Within DFT-LDA, a neutral Zn monovacancy in ilmenite-type ZnSnO3 in #148 (40-atom cell) is found to have a cell spin magnetic moment of 2 μ_B and a maximum site-projected spin moment of 0.205 μ_B. the Ga2Al3P2As3 (010) surface in #8 (7.9 Å film) was studied in PBE+D3, where its ionization potential equals 5.37 eV. Neutral Ga on the In site in InGaAl2N4 in #111 (32-atom cell, from the pure elements) was studied in SevenNet-0 (machine-learned potential), where its E_f equals -1.55 eV. the Ta2AsP (11-20) surface in #187 (5.0 Å film) was studied in SevenNet-l3i5 (machine-learned potential), where its surface energy σ equals 1.76 J m-2. Within PBE+D3, CsKH2F4 in #97 (under -1.5% of biaxial strain in the (001) plane) is found to have a calculated largest energy gap near the Fermi level of 6.595 eV and a calculated gap between the highest occupied and lowest unoccupied levels of 6.595 eV. Within DFT-LDA, the (001) surface of CoAs in Pnma (8.8 Å film) is found to have a work function Φ of 4.98 eV. the Al3Ni2 (10-11) surface in #166 (7.1 Å film) was studied in GGA-PBEsol, where its average nearest-neighbor distance equals 2.390 angstrom, its geometric slab thickness excluding atomic radii equals 6.138 angstrom and its shortest interatomic contact equals 2.330 angstrom. Experiment gives Pt3Al (P4/mbm) a formation enthalpy of -280 kJ/mol (quoted from the de Boer 1988 and Pretorius 1991 compilations). Within PET-OMAD-S (machine-learned potential), Pt3Al in I4/mcm is found to have an enthalpy of formation of -0.71 eV/atom. Within PET-MAD-S 1.6 (machine-learned potential), a S dopant on a Sb site (site 3 of 4) in In5AlAs2Sb4 in #156 (1 in 16) is found to have a substitutional energy of -0.54 eV. the InAlAsSb (11-20) surface in #160 (6.6 Å film) was studied in GGA-PBE, where its electron affinity χ equals 4.57 eV. L10 NiCu in #123 was studied in BLYP, where its enthalpy of formation equals 0.06 eV/atom. Within PBE0@PBE, the BaClBr (100) surface in #129 (4.9 Å film) is found to have a calculated E_gap of 7.12 eV. Within revPBE, InGaAlAsSb2 in #8 (remark: doubtful: it includes the strain energy of another functional's geometry) is found to have an enthalpy of mixing ΔH_mix from the Cm end members Ga2AlAsSb2 and In2AlAsSb2 of -4.812 meV atom⁻¹. Within r²SCAN, the orthorhombic TiNiSi (001) surface (3.5 Å film) is found to have a surface energy σ of 2.49 J m-2. Within PET-OMAD-S (machine-learned potential), a W dopant on a Nb site in NbMoN2 in #187 (1 in 8) is found to have a substitutional energy of 1.77 eV. IrCuAl4 in #97 was studied in GGA-PBEsol, where its a equals 6.028 angstrom and its unit cell dimension c equals 4.958 angstrom. As substituting for Ge in CGeSi6 in P3m1 (1 in 4) was studied in SevenNet-l3i5 (machine-learned potential), where its substitutional energy equals 0.06 eV. A film with its surfaces parallel to the (0001) planes of Te (about 12 Å thick) was studied in GGA-PBEsol, where its electron affinity χ equals 5.07 eV. Within revPBE+D3(BJ), AlIn2Ga3P6 in #8 is found to have a calculated E_gap of 1.38 eV. Within MACE-MPA-0+D3(BJ) (machine-learned potential), In3Ga2P2As3 in R3m is found to have an enthalpy of formation of -0.21 eV/atom. Experiment gives SiO2 (amorphous, fused silica) a mean surface energy of 0.3 J/m² (approximate, solid-vapour). the cristobalite SiO2 (100) surface in #92 (10.1 Å film) was studied in SevenNet-0+D3(BJ) (machine-learned potential), where its surface energy σ equals 1.90 J m-2. Within DFT-LDA, the Ge3Si (11-20) surface in #160 (9.9 Å film, hydrogen-capped) is found to have an ionization potential of 4.52 eV. Within r²SCAN, Ti2SiGe in #12 is found to have a density of states within about 0.4 eV of the Fermi energy of 0.564 states/eV per atom. Within r²SCAN, WTi3O8 in C222 is found to have a magnetic moment per atom of 0.13 Bohr magnetons per atom.